Computed values

With r2SCAN, we obtain for Ag2PbTiF8 (space group P2/m, #10) an average QTAIM charge of Ag of 0.82 e, an average QTAIM charge of Pb of 1.64 e, an average QTAIM charge of Ti of 2.53 e and an average QTAIM charge of F of -0.73 e.
Calculations on Ta2MoB2 (space group P4/mbm, #127) with r2SCAN yield a magnitude of the Mo quadrupole coupling constant of 0.683 MHz, a highest NQR transition frequency for Mo of 0.205 MHz, a Vzz at the B nucleus of -0.19 ×10²¹ V/m², an asymmetry parameter η of the B EFG tensor of 0.97, a magnitude of the B quadrupole coupling constant of 0.189 MHz and a highest NQR transition frequency for B of 0.109 MHz.
Calculations on C14H12F3NO4 (space group P-1, #2) with r²SCAN+rVV10 shifted to the HSE06 gap yield a calculated blueshift of the absorption onset from the bandgap of 0.04 eV, an E_onset (direct absorption, α = 10/μm) of 3.27 eV, a direct absorption coefficient at 589 nm of 0.00 per μm and an ideal solar cell efficiency η (thickness L = 0.5 μm, direct absorption) of 2.3 %.
Calculations on SrSc2Te4 (space group Pnma, #62) with r²SCAN+rVV10 yield a pressure coefficient of the band gap dE_g/dP of -60.9 meV/GPa, a calculated band gap volume deformation potential of 3.01 eV, a calculated change in the smallest direct energy gap per unit volumetric strain of 3.01 eV and a K of 49.4 GPa.
Calculations on K2Y4Cu4S9 (space group C2/m) with r²SCAN shifted to the HSE06 gap yield an index of refraction at 21° to the a-axis for a wavelength of 589 nm of 2.59, a nb(589 nm) of 2.62 and a refractive index (589 nm, 41° from c) of 2.76.
Calculations on RhPd2Pt5 (space group Fmmm, #69) with r2SCAN yield an elastic constant C11 of 382 GPa, an elastic constant C12 of 203 GPa, an elastic constant C13 of 148 GPa, an elastic constant C22 of 312 GPa, an elastic constant C23 of 195 GPa and an elastic constant C33 of 376 GPa.
With r2SCAN, we obtain for La4Cu2O (space group I4/mmm, #139) a bulk modulus B0 of 63 GPa.
With r2SCAN, we obtain for Pd3Sb (space group Pmmn, #59) an imaginary part of the dielectric constant due to interband transitions at 3 eV of 10 and an imaginary part of the dielectric constant due to interband transitions at 5 eV of 6.0.
Calculations on AgCuCl4 (space group C2/c, #15) with r²SCAN+U+rVV10 yield a NN Cu–Cl separation of 2.26 angstrom and a NN Ag–Cl separation of 2.43 angstrom.
Calculations on Al2C (space group P-3m1, #164) with r2SCAN yield a lightness (L*) of 70, a CIE 1976 a* coordinate of 0.00, a colour coordinate b* of -2 and a CIELAB chroma of 2.
With r2SCAN, we obtain for Ti3Rh12Sn (space group P4/mmm) a V/N of 14.2 A^3/atom.
Calculations on LaRh2GaSi (space group P4/nmm, #129) with r2SCAN yield a wavelength at the reflectance minimum of 530 nm and a R_min at the reflectivity dip of 47 %.
Calculations on NbMnNi2 (space group P4/mmm, #123) with r2SCAN yield a magnetisation μ0M of 0.43 T and a spin polarization of the density of states at the Fermi level of -89 %.
With r²SCAN+rVV10, we obtain for KAg3Cl4 (space group I-42m, #121) a Vzz at the K nucleus of 0.40 ×10²¹ V/m², an asymmetry parameter η of the K EFG tensor of 0.00, a magnitude of the K quadrupole coupling constant of 0.589 MHz, a highest NQR transition frequency for K of 0.295 MHz, a Vzz at the Cl nucleus of -7.82 ×10²¹ V/m² and an asymmetry parameter η of the Cl EFG tensor of 0.90.
With r2SCAN, we obtain for YNi5Al7 (space group Imm2, #44) a DOS at the Fermi level of 0.32 per eV per atom.
With r2SCAN, we obtain for LaPt2In2 (space group P21/m, #11) an occupation n_5s per In atom of 1.1, a barycentre of the filled part of the In 5s band referenced to the Fermi energy of -5.97 eV, an occupation n_5p per In atom of 2.0 and a barycentre of the filled part of the In 5p band referenced to the Fermi energy of -3.21 eV.
With r²SCAN+U+rVV10, we obtain for Ca2MnCl6 (space group Pnnm) a V/N of 26.2 A^3/atom.
With r²SCAN+U, we obtain for Li4PuO4 (space group C2/m) an occupation n_6d per Pu atom of 1.6, a DOS-weighted average of E − E_VBM over occupied Pu 6d states of -3.73 eV, an occupation n_5f per Pu atom of 4.9, a DOS-weighted average of E − E_VBM over occupied Pu 5f states of -1.06 eV, an occupation n_2p per O atom of 5.0 and a DOS-weighted average of E − E_VBM over occupied O 2p states of -2.81 eV.
Calculations on Ca2YAu6 (space group C2/m, #12) with r2SCAN yield a mean Bader basin volume V_Bader of Ca of 12.5 Å^3, a mean Bader basin volume V_Bader of Y of 14.4 Å^3 and a mean Bader basin volume V_Bader of Au of 25.2 Å^3.
Calculations on C10H8N4O2 (space group P-1, #2) with r²SCAN+rVV10 shifted to the HSE06 gap yield a calculated blueshift of the absorption onset from the bandgap of 0.00 eV, an E_onset (direct absorption, α = 10/μm) of 2.95 eV, a direct absorption coefficient at 589 nm of 0.00 per μm and an ideal solar cell efficiency η (thickness L = 0.5 μm, direct absorption) of 3.9 %.
Calculations on SrLa2ZrO6 (space group R3, #146) with r2SCAN yield an energy offset between the first and second valence bands of 0.06 eV.
Calculations on Tm2Fe2Si2C (space group C2/m, #12) with r2SCAN yield a bulk modulus B0 of 114 GPa.
With r²SCAN+rVV10 shifted to the HSE06 gap, we obtain for TiOF2 (space group C2221, #20) an E_onset (direct absorption, α = 1/μm) of 5.07 eV, a calculated blueshift of the absorption onset from the bandgap of 0.03 eV, an E_onset (direct absorption, α = 10/μm) of 5.09 eV, a direct absorption coefficient at 589 nm of 0.00 per μm and an ideal solar cell efficiency η (thickness L = 0.5 μm, direct absorption) of 0.0 %.
With r²SCAN+rVV10, we obtain for AuSe6Cl2 (space group P-1, #2) an abs(m_spin) on Au (SOC) of 0.31 Bohr magnetons.
With r²SCAN+rVV10, we obtain for GeTaS3 (space group Pnma) a bandwidth of hyperbolic dispersion of 0.56 eV and an interband ε2 averaged over 800–2500 nm of 5.1.
With r2SCAN, we obtain for Hf6FeBi2 (space group P-62m) a density ρ of 13.3 g/cm^3.
With r2SCAN, we obtain for Mg14MnCu (space group P-6m2, #187) a magnetization M of 0.25 μ_B/atom.
With r2SCAN, we obtain for BaPt2Al (space group Pmmn, #59) a mean Bader basin volume V_Bader of Ba of 27.6 Å^3, a mean Bader basin volume V_Bader of Pt of 29.5 Å^3 and a mean Bader basin volume V_Bader of Al of 8.5 Å^3.
With r2SCAN, we obtain for LaSi (space group Cmcm, #63) (remark: metallic, and in good metals electrons carry most of the heat) a ratio of bulk modulus to shear modulus of 1.47, a longitudinal sound velocity of 4.84 km/s, a transverse speed of sound of 2.89 km/s, a Debye sound velocity vD of 3.20 km/s, a Debye temperature θD of 322 K and a minimum lattice thermal conductivity of 0.68 W/mK. Measurements on LaSi (Pnma) find a Debye temperature of 317 K (ceramic, calorimetric, heat capacity).
With r²SCAN+rVV10, we obtain for RuBr3F (space group P2/c, #13) a formation energy from the elements of -0.66 eV/atom.
With r²SCAN+U, we obtain for FePO4 (space group Cmcm, #63) a hole effective mass along the a axis of 1.1 m_e, a hole effective mass along the b axis of 3.1 m_e and an effective mass of holes in the c direction of 4.3 m_e.
Calculations on NaGa2Br3 (space group I4/mmm, #139) with r²SCAN+rVV10 shifted to the HSE06 gap yield a long-wavelength refractive index of 2.27, a high-frequency dielectric constant of 5.18, a n(589 nm) of 2.49, an optical anisotropy Δn in the long-wavelength limit of 0.133, a Δn(589 nm) of 0.222 and an E_onset (direct absorption, α = 1/μm) of 2.39 eV.